First-principles data

A freestanding sheet of boron nitride (BN) (uniaxial Δa/a_0 = -2.4%, with a the shortest lattice vector) was studied in PBE, where its strain energy equals 14.18 meV atom⁻¹ and its σ_2D (uniaxial, tensile positive) equals -6.981 N/m.
Within vdW-DF-cx, 4H-gallium mononitride (relaxed from P63mc) (remark: doubtful: it includes the strain energy of another functional's geometry) is found to have a heat of formation of -0.48 eV per atom.
Within LDA, rock-salt silver monochloride (remark: without LO-TO splitting) is found to have a top zone-centre optical mode of 131 cm⁻¹. When it is measured, the highest zone-centre phonon is 105 cm⁻¹ (290 K, far-infrared reflection).
Within LDA, Ba2BiTaO6 in P4/mmm (under an applied pressure of 16 GPa) is found to have a volumetric change of -9.076 %.
SrSnSe2 in R-3m was studied in LDA (VWN), where its hole effective mass (harmonic mean over directions) equals 0.324 m₀.
Within LDA, HfSiO4 in P-4m2 is found to have a calculated E_g (direct) of 2.335 eV.
Within PET-MAD-S 1.6 (machine-learned potential), stannous sulfide (SnS) in P63/mmc (remark: doubtful: it includes the strain energy of another functional's geometry) is found to have an energy difference ΔE with respect to the Pnma phase of 157.4 meV atom⁻¹.
nitratine (nitrate of soda) in R-3c was studied in PET-MAD-S 1.6 (machine-learned potential), where its cell volume per atom equals 12.2 Å³/atom. Measurements on it find a volume of 12.69 Å³/atom (diffraction).
Within PBEsol, AlGaO3 in R3c (uniaxial strain ∥ [0001]: +1%, transverse dimensions constant) is found to have a calculated band gap of 3.79 eV. Experimentally, AlGaO3 (alloy, R-3c) has a band gap of 6.45 eV (film, XPS energy-loss onset).
A sheet of ZnCdP2S6 (+1% biaxial strain in its plane) was studied in PBE, where its valence band maximum below the vacuum level equals 6.26 eV.
PbSiGe2 in P3m1 (+1% (0001) biaxial strain) was studied in PBEsol, where its electronic density of states near the Fermi level (within about 0.2 eV) equals 0.204 states/eV per atom and its mean in-plane normal stress in the tension-positive convention equals 1.163 GPa.
BaSrZrNbO6 in P4mm was studied in PBE, where its a-axis lattice constant equals 4.148 Å, its lattice parameter c equals 8.312 Å, its ρ equals 5.863 g/cm3, its mean nearest-neighbour distance equals 2.225 Å, its min. Sr–1NN distance equals 2.885 Å and its distance from strontium to the furthest atom in its first coordination sphere equals 2.934 Å.